Computed values

crystal, space group, case, theory, remark, result, experimental value
Cd7S4Se2Te, R3m, "neutral selenium vacancy (V_Se) (site 2 of 2), 42-atom cell", r²SCAN+rVV10, -, theoretical widest gap near the Fermi level 0.345 eV; theoretical gap between filled and empty levels 0.345 eV, -
Sn5S9Se, P3m1, -, DD-r²SCANH, -, theoretical widest gap near the Fermi level 1.859 eV; theoretical gap between filled and empty levels 1.859 eV, -
wurtz-stannite Ag2CdSiS4, -, -, RS-DDH, -, theoretical widest gap near the Fermi level 2.370 eV; theoretical gap between filled and empty levels 2.370 eV, "band gap = 2.56 eV (powder, diffuse reflectance)"
Ag2AlAsS4, P1, "germanium dopant on an arsenic site (Ge_As), 1 in 4", hybrid DFT (HSE06), doubtful, theoretical widest gap near the Fermi level 0.618 eV, -
MgCd2ZnSe4, Pm, "neutral zinc antisite on the magnesium site (Zn_Mg), 32-atom cell", HSEsol+SOC, -, theoretical widest gap near the Fermi level 1.767 eV; theoretical gap between filled and empty levels 1.767 eV, -
CsScTl2Cl6, R3, "neutral chlorine vacancy (V_Cl) (site 2 of 2), 30-atom cell", HISS, "doubtful: the run may have ended in a false, metastable or unconverged electronic or spin state", theoretical widest gap near the Fermi level 4.795 eV; theoretical gap between filled and empty levels 0.000 eV; largest spin moment on one atom 0.372 μB, -
wurtzite MgTe, P63mc, -, r²SCAN50, -, theoretical widest gap near the Fermi level 5.697 eV; theoretical gap between filled and empty levels 5.697 eV, "band gap = 3.49 eV (β, wurtzite, direct)"
WMoSe4, R3m, "neutral Mo-on-Se antisite (site 4 of 4), 24-atom cell", hybrid DFT (HSE06), -, theoretical widest gap near the Fermi level 0.968 eV; theoretical gap between filled and empty levels 0.968 eV; net spin moment of the cell 2 μB; largest spin moment on one atom 2.175 μB, "Mo0.5W0.5Se2 (monolayer, P63/mmc): optical gap = 1.65 eV (monolayer, 12 K, photoluminescence)"
Ba4Sn3O10, I4/mmm, "tantalum dopant on a tin site (Ta_Sn) (site 2 of 2), 1 in 6", DFT (PBEsol), -, theoretical widest gap near the Fermi level 1.595 eV; theoretical gap between filled and empty levels 0.000 eV, -
scheelite lanthanum niobate, -, -, DD-r²SCANH, -, theoretical widest gap near the Fermi level 6.846 eV; theoretical gap between filled and empty levels 6.846 eV, "LaNbO4 (C2/c): optical gap = 4.35 eV (from a fit that allows for excitons, at an unstated temperature, by diffuse reflectance, on a powder)"
PdNiF6, R-3, "Pt substituting for Ni, 1 in 4", SCAN+rVV10, -, theoretical widest gap near the Fermi level 1.007 eV; theoretical gap between filled and empty levels 0.000 eV, -
BaSi4O9, P-6c2, "Li substituting for Si (6-fold site), 1 in 8", HSE12s, -, theoretical widest gap near the Fermi level 4.830 eV; theoretical gap between filled and empty levels 0.000 eV; net spin moment of the cell 3 μB; largest spin moment on one atom 0.413 μB, -
Lu2ZnO4, C2/m, -, hybrid DFT (HSE06), -, theoretical widest gap near the Fermi level 4.423 eV; theoretical gap between filled and empty levels 4.423 eV, -
Mg2InSbN4, Pmn21, "sodium dopant on a magnesium site (Na_Mg), 1 in 16", hybrid DFT (HSE06), doubtful, theoretical widest gap near the Fermi level 1.231 eV, -
Cs2AgTlF6, Fm-3m, "indium dopant on a thallium site (In_Tl), 1 in 4", hybrid DFT (HSE06), doubtful, theoretical widest gap near the Fermi level 2.411 eV, -
bismuth(III) sulfide, P-1, "neutral sulfur vacancy (V_S) (2-fold site), 30-atom cell", optB88-vdW, -, theoretical widest gap near the Fermi level 0.446 eV; theoretical gap between filled and empty levels 0.318 eV, undoped Bi2S3 (Pnma): band gap = 1.3 eV (direct)